Task: estimate the GGA-PBEsol result for diaspore (AlO(OH)).
Answer: a-axis length 9.420 angstrom, b-axis length 2.847 angstrom and lattice parameter c 4.368 angstrom
As measured, it has a = 9.425, b = 2.845, c = 4.401 Å (diffraction, on the paper's own axes).

Task: estimate the r²SCAN result for BaCrO4 [Pnma].
Answer: a-axis length 9.149 angstrom, b-axis length 5.535 angstrom and lattice parameter c 7.360 angstrom
In experiments on it, a = 9.103, b = 5.526, c = 7.337 Å (diffraction, on the paper's own axes).